DFT results

[PBEsol+D3] CsPbO6I (space group P312): mean atomic volume = 19.2 Å³/atom
[DFT (LDA)] 1T-SnSe2 (space group P-3m1): calculated minimum vertical band gap = 0.903 eV [measured: smallest direct gap 1.62 eV (CdI2 type, single crystal, 300 K, forbidden direct transitions, optical absorption edge)]
[vdW-DF2] VZrBr6 (space group P-31m), at 4.5 GPa: magnetic moment per atom = 0.00 μB per atom
[DFT-PBEsol] GaVF6 (space group R-3): mean atomic volume = 12.2 Å³/atom
[MACE-MPA-0 (machine-learned potential)] ZrHf3C (space group Pm-3m) (remark: without LO-TO splitting): highest optical phonon frequency at Γ = 418 cm^-1
[SCAN+rVV10] PbIn2CdO6 (space group R3): calculated minimum vertical band gap = 0.662 eV
[MS2] Zr3SnSTe7 (space group P3m1): N(E) within ~0.4 eV of EF = 0.296 states/eV per atom
[SevenNet-l3i5 (machine-learned potential)] Ru5TiSi4 (space group P4/mmm): lowest Γ-point phonon frequency excluding acoustic modes (imaginary reported as negative) = 59.49 cm^-1
[MS2] CuTi3 (space group Pm-3n) (remark: doubtful: it includes the strain energy of another functional's geometry): formation energy per atom = -0.05 eV per atom
[DFT-HSE06] Co7Rh (space group Fm-3m): mean atomic volume = 11.8 Å³/atom
[PET-OMat-S (machine-learned potential)] Sn5SSe2Te2 (space group R-3m): bulk modulus = 45 GPa
[DFT-r2SCAN] MgCaO2 (space group R-3m): static k value = 12.8
[DFT-r2SCAN] Be4Te3O (space group P-43m): ΔH_mix relative to BeTe (F-43m) and BeO (F-43m) = 436.5 meV atom⁻¹
[MACE-MPA-0 (machine-learned potential)] LaHTeS (space group Pm): formation energy per atom = -1.15 eV per atom
[PET-OMAD-S (machine-learned potential)] ZnCN2 (space group R-3m): formation energy per atom = -0.08 eV per atom
[DFT (LDA)] hexagonal diamond silicon (space group P63/mmc), +1.5% biaxial strain in the (0001) plane, other dimensions held: lowest Γ-point phonon frequency excluding acoustic modes (imaginary reported as negative) = 98.30 cm^-1
[DFT-PBEsol] pentalithium gallate (Li5GaO4) (space group P2/m): electron effective mass m* = 0.53 m_e
[DFT-r2SCAN] SrWO4 (space group P2/c): calculated Eg = 3.71 eV
[vdW-DF2] WOF4 (space group I4): mean atomic volume = 14.4 Å³/atom [measured: WOF4 (C2/m): volume 14.86 Å³/atom (diffraction)]
[DFT-PBEsol] TiSSe (space group Pnma): bulk modulus = 32 GPa
[MACE-MPA-0 (machine-learned potential)] Zr3SiC (space group Pm-3m): bulk modulus = 135 GPa
[DFT-PBEsol] W3Rh (space group Pm-3n): lowest Γ-point phonon frequency excluding acoustic modes (imaginary reported as negative) = 84.83 cm^-1
[evGW0@r²SCAN] ordered Mg0.5Zn0.5O (space group R3m), +2.4% biaxial strain in the (10-10) plane: calculated minimum vertical band gap = 3.831 eV [measured: Mg0.5Zn0.5O (alloy, P63mc): band gap 4.5 eV (film)]
[DFT (LDA)] Zn3Au2Rh (space group P4/mmm), on the lattice of RhNi2Zn3: calculated Eg = 0.00 eV
[SOGGA11] tungstenite (tungsten disulphide) (space group P63/mmc), at 6 GPa: calculated minimum vertical band gap = 1.892 eV [measured: WS2 (P63/mmc) at ambient pressure: smallest direct gap 1.98 eV (300 K, A exciton transition energy, exciton binding not added)]
[AM05] eta-AuSn4 (space group Ccce), +1.6% biaxial strain in the (001) plane: mean atomic volume = 25.2 Å³/atom [measured: unstrained AuSn4 (Aea2): volume 24.84 Å³/atom (diffraction)]
[BEEF-vdW] CuIrLi4 (space group I422): ρλ along the c-axis = 14.68 10⁻¹⁶ Ω m²
[DFT-HSE06] GaAlBaO4 (space group P1): electron effective mass m* = 0.41 m_e
[DFT-r2SCAN] Ag4SrBaGe2Si2 (space group Amm2): formation energy per atom = -0.32 eV per atom
[DFT-HSE06] VZr2C3 (space group I4/mmm), on the lattice of Zr2TiC3: N(E) within ~0.2 eV of EF = 0.301 states/eV per atom
[PET-MAD-S 1.6+D3(BJ) (machine-learned potential)] PdNa2C2 (space group P-3m1), -1.2% uniaxial strain along [0001]: mean atomic volume = 17.2 Å³/atom
[PBEsol+DMFT] MnBaSO (space group P21/m), -1% biaxial strain in the (010) plane: largest long-lived d-shell local moment in the paramagnetic state = 4.733 Bohr magnetons, maximum equal-time d-shell moment = 4.761 Bohr magnetons